Computed values

At the DFT-PBE level, SrPbZrTiO6 (Pmm2, No. 25) shows a calculated smallest direct gap of 2.807 eV.

At the PBEsol+U level, ZnGeTi2O6 (R3, No. 146) shows a calculated smallest direct gap of 2.187 eV.

According to GW (G₀W₀@PBE), germanium difluoride (GeF2) (Fm-3m, No. 225) has a calculated smallest direct gap of 5.849 eV.

At the HSE06@PBE level, SrZn2P2 (P-3m1, No. 164) (+3% [11-20]/[0001] shear strain) shows a calculated smallest direct gap of 1.747 eV. In the lab, unstrained SrZn2P2 (P-3m1) shows a smallest direct gap of 1.89 eV (powder, diffuse reflectance).

At the HSE06@PBE level, W2MoO9 (Cmmm) (+1.2% biaxial strain in the (001) plane) shows a calculated smallest direct gap of 2.510 eV.

According to B3LYP, Sr2HfSnO6 (Fm-3m) has a calculated smallest direct gap of 6.161 eV.

At the HSE06@PBE level, platinum disulfide (PtS2) (P63mc, No. 186) (at the lattice parameters of SnS2) shows a calculated smallest direct gap of 1.837 eV.

At the HSE06@PBE level, a 2D slab of ZrSnS4 (strained +1% along both in-plane axes) shows a calculated smallest direct gap of 1.718 eV.